With DFT (LDA), we obtain for In2GaAlSb4 (space group Amm2) (remark: without LO-TO splitting) a maximum zone-center phonon frequency (no LO-TO splitting) of 307 cm⁻¹.
Calculations on Rh2PdSi2 (space group P4/mbm) with r²SCAN+rVV10 yield a volume per atom of 13.2 Å³/atom.
Calculations on Mg4Mn4Sn3Ge (space group I4mm) with SCAN (remark: doubtful: it includes the strain energy of another functional's geometry) yield a ΔHf of -0.16 eV/atom.
With DFT (r2SCAN), we obtain for Cs4AuCuAs2 (space group C2/m) (+0.75% uniaxial strain along [100]) a lowest zone-centre optic mode frequency (negative when imaginary) of 34.26 cm⁻¹.
With DFT (r2SCAN), we obtain for VIr3 (space group Pmmn) a ρ(300 K) of 23.6 micro-ohm cm.
Calculations on Sr4Au4As3P (space group Imm2) with hybrid DFT (HSE06) yield an a-axis length of 6.161 angstrom, a unit-cell edge length b of 13.03 angstrom, a cell parameter along the c axis of 7.833 angstrom, a mass per unit volume of 7.362 g/cm^3, an average nearest-neighbour interatomic distance of 2.690 angstrom and a shortest As–X distance (X in the first shell) of 2.492 angstrom.
Calculations on Ti2Ru3AgAl2 (space group P4/mmm) with DFT-PBEsol yield a lowest zone-centre optic mode frequency (negative when imaginary) of 86.01 cm⁻¹, a phonon-limited basal-plane resistivity at 300 K of 13.04 micro-ohm cm, a ρc (phonon-limited, 300 K) of 47.11 micro-ohm cm, an electron-phonon coupling constant λ of 0.234 and an electron mean free path at 300 K of 23.32 nm.
With MACE-MPA-0 (machine-learned potential), we obtain for Ta2Pd3Ag (space group P4mm) (remark: doubtful: the cell is unstable against strain in DFT) an elastic stiffness c44 of 90.84 GPa and a VRH Poisson's ratio of 0.366.
With RS-DDH, we obtain for F (space group R-3m) (at 3 GPa) a calculated min. direct gap of 9.124 eV.
Calculations on SrCaAu2Sn2 (space group P-3m1) with BEEF-vdW yield a volume per atom of 26.9 Å³/atom.
Calculations on K5AuO2S (space group P4/mmm) with DFT (r2SCAN) yield a ΔHf of -1.20 eV/atom.
Calculations on MgZn5S4Se2 (space group P3m1) with PET-OMat-S (machine-learned potential) yield a lowest zone-centre optic mode frequency (negative when imaginary) of 32.71 cm⁻¹, a lattice thermal conductivity (κxx + κyy + κzz)/3 at 300 K of 10.32 W/(m K), a phonon thermal conductivity κph in the plane normal to c at 300 K of 11.47 W/(m K), a κL,c(300 K) of 8.013 W/(m K) and a direction-averaged lattice contribution to the thermal conductivity at 300 K with every element isotopically pure of 10.76 W/(m K).
Calculations on In2GaNSb2 (space group P3m1) with DFT (r2SCAN) (remark: without LO-TO splitting) yield a maximum zone-center phonon frequency (no LO-TO splitting) of 541 cm⁻¹.
Calculations on LaY3Pd4O10 (space group Pm) with DFT-PBEsol yield a G_VRH of 52.27 GPa, a VRH Young's modulus of 140.8 GPa, a largest normal-mode wavenumber at the simulation cell's Brillouin-zone center of 605.2 cm⁻¹, an E_mix (ref. La2Pd2O5 and Y2Pd2O5, both P42/m) of 5.197 meV per atom, a VRH Poisson's ratio of 0.347 and a polycrystalline longitudinal elastic wave velocity vl of 5.543 km s⁻¹.
Calculations on In2Ga2AsSb3 (space group Pm) with SOGGA yield a calculated energy gap of 0.00 eV.
With DD-RSH-CAM+SOC, we obtain for SnPb3F4Br4 (space group Cm) (+0.8% uniaxial strain along [010]) a calculated energy gap of 3.46 eV.
Calculations on Hf2CrN (space group P6_3/mmc) with DFT (LDA) (remark: not the ground state) yield a mean density of states in a window of roughly ±0.2 eV centred on EF of 0.735 states/eV per atom, a spin polarisation near the Fermi level of -30.17 % and a largest local spin magnetic moment μ_spin of 1.457 μ_B.
With DFT (r2SCAN), we obtain for RbLiCdO2 (space group P3m1) an a-axis length of 3.538 angstrom, a cell parameter along the c axis of 7.152 angstrom, a mass per unit volume of 5.072 g/cm^3, an average nearest-neighbour interatomic distance of 2.277 angstrom and a mean separation ⟨d⟩ between rubidium and its 9 closest neighbors of 2.957 angstrom.
With WC, we obtain for GaAl2P3 (space group Immm) (on the lattice of GaAl2As3) a mean density of states in a window of roughly ±0.2 eV centred on EF of 0.513 states/eV per atom.
Calculations on Sc2Pd2PBiO2 (space group P4mm) with DFT (r2SCAN) yield a mean density of states in a window of roughly ±0.2 eV centred on EF of 0.561 states/eV per atom.
Calculations on Na2LiInBr6 (space group R3) with DFT-PBEsol yield a ΔHf of -1.40 eV/atom.
Calculations on Rb2PtP2 (space group Cmcm) with SCAN+rVV10 yield a calculated min. direct gap of 0.921 eV.
With B1WC, we obtain for In2GaAl2P5 (space group R3m) (at 1 GPa) a calculated min. direct gap of 1.973 eV.
Calculations on Zn2Cd3In2S8 (space group F222) with PET-OMAD-S (machine-learned potential) yield a ΔHf of -0.64 eV/atom.
With PET-OMat-S (machine-learned potential), we obtain for Zr4TiGa (space group P4/mmm) a ΔHf of -0.13 eV/atom.
Calculations on Nb2ZnCl6 (space group C2/m) with r²SCAN+D3(BJ)+SOC yield a mean density of states in a window of roughly ±0.2 eV centred on EF of 0.295 states/eV per atom.
Calculations on MgZn3TeSe3 (space group Pm) with rSCAN (remark: doubtful: it includes the strain energy of another functional's geometry) yield a ΔHf of -0.89 eV/atom.
Calculations on Zn3CdSSe2Te (space group P1) with DFT-PBEsol yield a bulk modulus of 60 GPa.
Calculations on RuCoNi2Si8 (space group P4/mmm) with DFT (LDA) yield a ΔHf of -0.49 eV/atom.
With N12, we obtain for Sr3AsCl3 (space group Pm-3m) a volume per atom of 31.4 Å³/atom.
With DFT (LDA), we obtain for orthorhombic SnS (space group Pnma) (at 4.5 GPa) a volume per atom of 20.9 Å³/atom. When SnS (Pnma) at ambient pressure is measured, the volume is 24.54 Å³/atom (diffraction).
Calculations on CdZn2O3 (space group Cmc2_1) with DFT (r2SCAN) yield a ΔHf of -1.47 eV/atom.